First-principles data

- Ga4PAs3 [Amm2], -1.5% biaxial strain in the (001) plane: DFT (LDA) electron effective mass 0.05 m_e [experimental value: GaP0.25As0.75 (alloy, F-43m): electron mass 0.15 m_e (5.7e+18 carriers per cm³, 300 K, n-type, reflectivity and Faraday rotation)]
- wurtzite InAs [P6_3mc]: GFN1-xTB (tight binding) volume 28 Å³/atom [experimental value: InAs (F-43m): volume 27.79 Å³/atom (diffraction)]
- WTi3S3Se5 [Pm], on the lattice of WMo3S3Se5: PBE+D3(BJ) density of states within about 0.4 eV of the Fermi level 0.519 states/eV per atom
- trigonal Sn2LaGe2 [P-3m1]: DFT-PBEsol calculated band gap 0.0 eV
- rhombohedral Cd2AsBr [R-3m]: DFT (LDA) volume 24 Å³/atom
- tetragonal ZnCdS2 [P-4m2], +1% uniaxial strain parallel to [110]: PET-OMat-S (machine-learned potential) energy relative to the unstrained cell 0.336 meV/atom, uniaxial stress, positive in tension 0.450 GPa
- orthorhombic ZrPbO3 [Amm2], +0.8% isotropic strain within the (010) plane: DFT-PBEsol electron effective mass 0.35 m_e
- monoclinic Ti7C2N5 [C2/m], C2/m atomic arrangement with 48% mixed pairs: DFT-PBEsol volume 9 Å³/atom